Simulation summary

We ran TASK on monoclinic LaCuS2 (P21/c, No. 14) and found that its calculated maximum bandgap in the neighbourhood of the Fermi energy is 1.986 eV and its calculated energy gap between occupied and unoccupied states is 1.986 eV. We ran r2SCAN on the point defect Pd(Ge) in kesterite CZGeS (I-4, No. 82) (1 in every 4 substituted) and found that its calculated maximum bandgap in the neighbourhood of the Fermi energy is 0.432 eV and its calculated energy gap between occupied and unoccupied states is 0.000 eV. In experiments on undoped Cu2ZnGeS4 (I-4), the band gap is 2.11 eV (10 K, optical transmission). We ran HSE06 on KMnF3 (Pnma) (remark: not the ground state) and found that its calculated maximum bandgap in the neighbourhood of the Fermi energy is 3.919 eV, its calculated energy gap between occupied and unoccupied states is 3.919 eV and its highest spin moment of any atom is 4.471 μB. Experiment gives it an ordered moment of 4.8 μB (for Mn, give or take 0.2, at 10 K, by neutron diffraction, on a powder). We ran HSE06 on the point defect S(Te) in orthorhombic Cd2HgSe2Te (Imm2, No. 44) (1 in every 5 substituted) and found that its calculated maximum bandgap in the neighbourhood of the Fermi energy is 0.803 eV and its calculated energy gap between occupied and unoccupied states is 0.803 eV. We ran HSE06 on cubic RaPo (Fm-3m, No. 225) and found that its calculated maximum bandgap in the neighbourhood of the Fermi energy is 2.166 eV and its calculated energy gap between occupied and unoccupied states is 2.166 eV. We ran TASK on cubic Ba2OsH6 (Fm-3m, No. 225) and found that its calculated maximum bandgap in the neighbourhood of the Fermi energy is 3.068 eV and its calculated energy gap between occupied and unoccupied states is 3.068 eV. When the point defect P(Te) (site 1 of 6) in a sheet of Sc2BiSbTe6 (1 in every 12 substituted) is calculated with r2SCAN, the calculated maximum bandgap in the neighbourhood of the Fermi energy is 0.620 eV and the calculated energy gap between occupied and unoccupied states is 0.233 eV. When orthorhombic Y2SSe2 (Immm, No. 71) is calculated with r2SCAN, the calculated maximum bandgap in the neighbourhood of the Fermi energy is 1.489 eV and the calculated energy gap between occupied and unoccupied states is 1.489 eV.